First-principles data

Compound & Symmetry & System & Theory & Remark & Result & experiment \\
\hline
Ge3Si7 & Imm2 & - & DFT (PBE) & - & theoretical widest band gap in the vicinity of the Fermi level 0.492 eV; theoretical energy of the lowest unoccupied state relative to the highest occupied state 0.492 eV & Si0.7Ge0.3 (alloy, amorphous): optical gap = 1.55 eV (film, hydrogenated (a-Si1-xGex:H), glow discharge) \\
perovskite-type rubidium niobate & Amm2 & neutral vacancy on the rubidium sublattice (V_Rb), 30 atoms/cell & BLYP & - & theoretical widest band gap in the vicinity of the Fermi level 2.340 eV; theoretical energy of the lowest unoccupied state relative to the highest occupied state 0.000 eV & - \\
ZnHgS2 & P3m1 & - & PBE+D3 & - & theoretical widest band gap in the vicinity of the Fermi level 0.347 eV; theoretical energy of the lowest unoccupied state relative to the highest occupied state 0.347 eV & - \\
Bi2Te2Se & - & atomically thin sheet, -1% in-plane biaxial strain & HSE06 hybrid DFT & - & theoretical widest band gap in the vicinity of the Fermi level 1.483 eV; theoretical energy of the lowest unoccupied state relative to the highest occupied state 1.483 eV & - \\
WMoSe4 & - & sheet & GFN1-xTB (tight binding) & - & theoretical widest band gap in the vicinity of the Fermi level 1.641 eV; theoretical energy of the lowest unoccupied state relative to the highest occupied state 1.641 eV & - \\
GeSb2Se2Te2 & R3m & neutral lithium interstitial defect (Li_i), 28 atoms/cell & DFT-LDA & - & theoretical widest band gap in the vicinity of the Fermi level 0.261 eV; theoretical energy of the lowest unoccupied state relative to the highest occupied state 0.000 eV & - \\
AlGa5As6 & P1 & - & HSE06@PBE & - & theoretical widest band gap in the vicinity of the Fermi level 1.342 eV; theoretical energy of the lowest unoccupied state relative to the highest occupied state 1.342 eV & - \\
gallium monophosphide & R-3m & - & DFT (PBEsol) & - & theoretical widest band gap in the vicinity of the Fermi level 0.688 eV; theoretical energy of the lowest unoccupied state relative to the highest occupied state 0.688 eV & GaP (phase not stated): band gap = 2.24 eV (indirect, fundamental absorption edge) \\
Zn2MgO3 & Cm & - & HSE06 hybrid DFT & - & theoretical widest band gap in the vicinity of the Fermi level 3.108 eV; theoretical energy of the lowest unoccupied state relative to the highest occupied state 3.108 eV & Zn2MgO3 (alloy, P63mc): band gap = 3.99 eV (film, optical transmission) \\
ZnCdSSe & Cm & neutral zinc self-interstitial (Zn_i), 36 atoms/cell & HSE06@PBE & doubtful & theoretical widest band gap in the vicinity of the Fermi level 0.726 eV & Cd0.5Zn0.5S0.5Se0.5 (wurtzite, P63mc): band gap = 2.45 eV (film, 300 K, optical transmission) \\
LiMnO2 & Fddd & neutral Li vacancy, 32-atom cell & DFT (PBEsol) & - & theoretical widest band gap in the vicinity of the Fermi level 0.498 eV; theoretical energy of the lowest unoccupied state relative to the highest occupied state 0.498 eV & - \\
4H-carborundum & - & - & HSE03 & - & theoretical widest band gap in the vicinity of the Fermi level 2.939 eV; theoretical energy of the lowest unoccupied state relative to the highest occupied state 2.939 eV & band gap = 3.23 eV (4H, 300 K) \\
zinc blende aluminium arsenide & - & - & TASK & - & theoretical widest band gap in the vicinity of the Fermi level 2.501 eV; theoretical energy of the lowest unoccupied state relative to the highest occupied state 2.501 eV & band gap = 2.16 eV (cubic, indirect) \\
GeSi3O8 & Cmmm & neutral vacancy on the oxygen sublattice (V_O) (site 3 of 3), 24 atoms/cell & DFT (PBE) & - & theoretical widest band gap in the vicinity of the Fermi level 2.462 eV; theoretical energy of the lowest unoccupied state relative to the highest occupied state 2.462 eV & - \\
Zr2N2S & P6_3/mmc & - & r2SCAN meta-GGA & - & theoretical widest band gap in the vicinity of the Fermi level 0.903 eV; theoretical energy of the lowest unoccupied state relative to the highest occupied state 0.903 eV & Zr2N2S (P63/mmc): optical gap = 2.9 eV (film, nanostructure, 99 nm, ellipsometry) \\
Mg2STe & P3m1 & neutral vacancy on the tellurium sublattice (V_Te), 36 atoms/cell & TPSS & - & theoretical widest band gap in the vicinity of the Fermi level 1.584 eV; theoretical energy of the lowest unoccupied state relative to the highest occupied state 1.584 eV & - \\
MoWS2Se2 & P3m1 & - & DFT (PBE) & - & theoretical widest band gap in the vicinity of the Fermi level 0.456 eV; theoretical energy of the lowest unoccupied state relative to the highest occupied state 0.456 eV & MoWS2Se2 (alloy, P63/mmc): optical gap = 1.74 eV (nanostructure, UV-Vis absorbance) \\
Cu3KO2 & R-3m & neutral copper self-interstitial (Cu_i), 24 atoms/cell & DFT (PBEsol) & - & theoretical widest band gap in the vicinity of the Fermi level 1.028 eV; theoretical energy of the lowest unoccupied state relative to the highest occupied state 0.000 eV & - \\
B2Te5 & I4/m & - & DFT (PBE) & - & theoretical widest band gap in the vicinity of the Fermi level 0.870 eV; theoretical energy of the lowest unoccupied state relative to the highest occupied state 0.870 eV & - \\
Pb3ZrTi2O9 & Cmm2 & - & vdW-DF & - & theoretical widest band gap in the vicinity of the Fermi level 2.172 eV; theoretical energy of the lowest unoccupied state relative to the highest occupied state 2.172 eV & - \\
La3YO6 & P3m1 & neutral O vacancy (site 3 of 6), 30-atom cell & HSE06@PBE & - & theoretical widest band gap in the vicinity of the Fermi level 3.696 eV; theoretical energy of the lowest unoccupied state relative to the highest occupied state 1.489 eV & - \\
Mg3CdF8 & C2/m & fluorine-site oxygen (O_F) (site 3 of 3), doped with 12.5% oxygen & DFT (PBE) & - & theoretical widest band gap in the vicinity of the Fermi level 2.984 eV; theoretical energy of the lowest unoccupied state relative to the highest occupied state 1.167 eV & - \\
GaB2N3 & Imm2 & S substituting for N (3-fold site), 1 in 15 & r2SCAN meta-GGA & - & theoretical widest band gap in the vicinity of the Fermi level 2.361 eV; theoretical energy of the lowest unoccupied state relative to the highest occupied state 0.000 eV & - \\
BiSbSe3 & - & sheet & HSE06@PBE & - & theoretical widest band gap in the vicinity of the Fermi level 1.096 eV; theoretical energy of the lowest unoccupied state relative to the highest occupied state 1.096 eV & - \\
Mg3H4O5 & P-3m1 & - & HSE06@PBE & - & theoretical widest band gap in the vicinity of the Fermi level 5.845 eV; theoretical energy of the lowest unoccupied state relative to the highest occupied state 5.845 eV & - \\
InAl3N4 & Pm-3m & neutral vacancy on the nitrogen sublattice (V_N) (next to 6 Al), 32 atoms/cell & HSE06 hybrid DFT & - & theoretical widest band gap in the vicinity of the Fermi level 2.961 eV; theoretical energy of the lowest unoccupied state relative to the highest occupied state 0.000 eV & - \\
Zn5Se4Te & I-4m2 & - & HSEsol & - & theoretical widest band gap in the vicinity of the Fermi level 2.038 eV; theoretical energy of the lowest unoccupied state relative to the highest occupied state 2.038 eV & - \\
TiZrS4 & P-3m1 & +1% biaxial strain in the (0001) plane & HSE06 hybrid DFT & - & theoretical widest band gap in the vicinity of the Fermi level 0.797 eV; theoretical energy of the lowest unoccupied state relative to the highest occupied state 0.797 eV & - \\
θ-aluminum(III) oxide & - & aluminum-site gallium (Ga_Al) (6-fold site), on 1 of 12 sublattice sites & r2SCAN meta-GGA & - & theoretical widest band gap in the vicinity of the Fermi level 5.174 eV; theoretical energy of the lowest unoccupied state relative to the highest occupied state 5.174 eV & undoped Al2O3 (θ, C2/m): band gap = 7.4 eV \\
Mg2GeSiO6 & R3 & neutral Ge-on-Si antisite, 40-atom cell & PBE0@PBE & - & theoretical widest band gap in the vicinity of the Fermi level 7.225 eV; theoretical energy of the lowest unoccupied state relative to the highest occupied state 7.225 eV & - \\
sulvanite-type copper tantalum sulfide & - & sulfur-site arsenic (As_S), on 1 of 16 sublattice sites & revTPSS & - & theoretical widest band gap in the vicinity of the Fermi level 1.753 eV; theoretical energy of the lowest unoccupied state relative to the highest occupied state 0.000 eV & undoped Cu3TaS4 (P-43m): band gap = 2.75 eV (powder, optical measurement) \\
Li4NI & R-3m & lithium-site nickel (Ni_Li) (4-fold site), doped with 25% nickel & HSE06 hybrid DFT & doubtful & theoretical widest band gap in the vicinity of the Fermi level 1.382 eV & - \\